DFT results

Task: estimate the GGA-PBEsol result for a substitutional gallium impurity at the zinc site (site 1 of 3) in Hg<sub>2</sub>S<sub>2</sub>Te<sub>3</sub>Zn<sub>3</sub> (Cm, monoclinic) (site fraction 1/9).
Answer: substitution energy E<sub>sub</sub> 0.81 eV

Task: estimate the GGA-PBE result for the (11-20) surface of CuLiPb (P6<sub>3</sub>/mmc, hexagonal) (7.0 Å thick film).
Answer: mean nearest-neighbour (NN) spacing 2.753 angstrom, slab thickness between the outermost nuclei 5.086 angstrom and shortest interatomic distance 2.650 angstrom

Q: What does SevenNet-0 (machine-learned potential) give for Fe<sub>3</sub>Mn<sub>2</sub> (C2/m, monoclinic)?
A: The atomic volume is 10.6 Å^3/atom.

Q: What does GGA-PBE give for the (010) surface of AlIn<sub>2</sub>N<sub>4</sub>Sc (Cm, monoclinic) (8.6 Å thick film)?
A: The mean nearest-neighbour (NN) spacing is 1.982 angstrom, the slab thickness between the outermost nuclei is 7.145 angstrom and the shortest interatomic distance is 1.818 angstrom.

Q: What does GGA-PBEsol give for ZnHgSSe (Pmm2) (under +3% of biaxial strain in the (001) plane ({001} on the underlying tetragonal axes))?
A: The cell length a is 4.137 angstrom, the lattice parameter b is 4.195 angstrom and the lattice constant c is 5.576 angstrom.

Task: estimate the r2SCAN+rVV10 result for the (10-10) surface of Ba4HgCdSn2 (R-3m) (5.2 Å film).
Answer: theoretical VBM–CBM gap 0.00 eV

Task: estimate the PET-OMAD-S (machine-learned potential) result for ordered Hf<sub>0.25</sub>Zr<sub>0.75</sub>N (Pm-3m, cubic).
Answer: K<sub>0</sub> 249 GPa

Q: What does GGA-PBE give for a substitutional tungsten impurity at the hafnium site (site 5 of 5) in C<sub>4</sub>Hf<sub>7</sub>N<sub>4</sub>Ti (Pmm2, orthorhombic) (site fraction 1/14)?
A: The mean density of states in a window of roughly ±0.4 eV centred on E<sub>F</sub> is 0.252 states/eV per atom.

Task: estimate the optB86b-vdW result for a substitutional chlorine impurity at the oxygen site in cassiterite (O<sub>2</sub>Sn) (site fraction 1/32) (remark: doubtful: it includes the strain energy of another functional's geometry).
Answer: substitution energy E<sub>sub</sub> 3.14 eV

Task: estimate the LDA result for the (100) surface of CoRuSi<sub>2</sub> (P2<sub>1</sub>, monoclinic) (13.8 Å thick film).
Answer: electron work function 4.60 eV

Task: estimate the GGA-PBE result for Se substituting for Te (5-fold site) in a sheet of LaTe3 (1 in 24).
Answer: electron work function 5.04 eV

Q: What does GGA-PBEsol give for N substituting for O (next to 1 W) in WMoO6 (P4mm) (8.33% N)?
A: The theoretical energy gap between occupied and unoccupied states is 0.000 eV.

Task: estimate the PBE+D3(BJ) result for a 2D sheet of S<sub>2</sub>W (P6<sub>3</sub>/mmc, hexagonal) (1 layer thick).
Answer: energy of cleavage 0.55 J m⁻²

Q: What does r2SCAN+SOC give for the (100) surface of HgMg<sub>3</sub>O<sub>6</sub>Zn<sub>2</sub> (C2, monoclinic) (4.9 Å thick film) (remark: doubtful: it includes the strain energy of another functional's geometry)?
A: The surface energy σ is 1.25 J m⁻².

Task: estimate the HSE06@PBE result for Cd<sub>2</sub>MgO<sub>4</sub>Zn (Cmc2<sub>1</sub>, orthorhombic).
Answer: theoretical VBM–CBM gap 2.08 eV

Q: What does LDA give for CHf<sub>2</sub>N<sub>3</sub>Zr<sub>2</sub> (P-3m1, trigonal)?
A: The mean density of states in a window of roughly ±0.4 eV centred on E<sub>F</sub> is 0.264 states/eV per atom.

Task: estimate the AM05 result for the (001) surface of perovskite BaS<sub>3</sub>Zr (Pnma, orthorhombic) (10.5 Å thick film) (remark: doubtful: a label or description may not fit the structure that was computed).
Answer: theoretical minimum vertical band gap 0.896 eV
Experimentally, bulk BaS3Zr (Pnma) has a band gap of 1.92 eV (single crystal, 295 K, band-to-band photoluminescence).

Task: estimate the WC result for the (110) surface of AlSiY (Cmcm, orthorhombic) (14.8 Å thick film).
Answer: mean density of states in a window of roughly ±0.2 eV centred on E<sub>F</sub> 0.457 states/eV per atom

Task: estimate the GGA-PBEsol result for AlGa<sub>2</sub>N<sub>4</sub>Sc (P-42m, tetragonal).
Answer: cell length a 4.579 angstrom and lattice constant c 4.515 angstrom

Q: What does PBEsol+D3 give for the (010) surface of MgCd3S4 (P21/m) (3.8 Å film)?
A: The theoretical VBM–CBM gap is 1.36 eV.

Q: What does GGA-PBE give for a slab model of the (100) surface of ordered W<sub>0.5</sub>Mo<sub>0.5</sub>Si<sub>2</sub> (~9 Å thick ({110} of the parent tetragonal lattice), outermost Mo replaced by V)?
A: The total magnetic moment per atom is 0.13 μ_B/atom.

Q: What does GGA-PBEsol give for the (110) surface of AlGaIrRu (P4mm, tetragonal) (6.3 Å thick film)?
A: The mean nearest-neighbour (NN) spacing is 2.552 angstrom, the slab thickness between the outermost nuclei is 4.544 angstrom and the shortest interatomic distance is 2.519 angstrom.

Task: estimate the GGA-PBE result for elpasolite AlF<sub>6</sub>K<sub>2</sub>Li (Fm-3m, cubic).
Answer: cell length a 7.976 angstrom, ρ<sub>calc</sub> 2.960 g cm⁻³, mean nearest-neighbour (NN) spacing 2.071 angstrom and mean K–neighbor distance (12 nearest neighbors) 2.824 angstrom
Measurements on it find a = 7.842 Å (diffraction). Measurements on AlF6K2Li (high-temperature form, P3m1) find a density of 2.998 g/cm³ (single crystal, X-ray density, X-ray diffraction).

Q: What does GGA-PBE give for the (100) surface of orthorhombic Ni<sub>3</sub>Ta (8.5 Å thick film)?
A: The mean density of states in a window of roughly ±0.2 eV centred on E<sub>F</sub> is 0.713 states/eV per atom.